{"compound": "Rb3SbF6", "space_group": "No. 146", "method": "r²SCAN+rVV10", "cell volume per atom [Å³ per atom]": 19.9}
{"compound": "Sn2TiTe2Se4", "space_group": "No. 12", "method": "r²SCAN+rVV10", "cell volume per atom [Å³ per atom]": 27.3}
{"compound": "Sn3Te2Se", "space_group": "No. 155", "method": "HSE06", "cell volume per atom [Å³ per atom]": 30.1}
{"compound": "La2NiVO6", "space_group": "R-3", "method": "HSE06", "remark": "not the ground state", "cell volume per atom [Å³ per atom]": 11.8}
{"compound": "HfTa2Ge2", "space_group": "P4/mbm", "method": "PET-OMat-S (machine-learned potential)", "cell volume per atom [Å³ per atom]": 17.4}
{"compound": "Mg2Al2FeS6", "space_group": "No. 12", "method": "PET-OMat-S (machine-learned potential)", "cell volume per atom [Å³ per atom]": 18.2}
{"compound": "C22H24S2", "space_group": "P-1", "method": "rVV10", "cell volume per atom [Å³ per atom]": 9.1, "lab value": "volume 9.79 Å³/atom (300 K, diffraction)"}
{"compound": "Ca2Ni6SiC", "space_group": "No. 166", "method": "MACE-MPA-0 (machine-learned potential)", "cell volume per atom [Å³ per atom]": 13.9}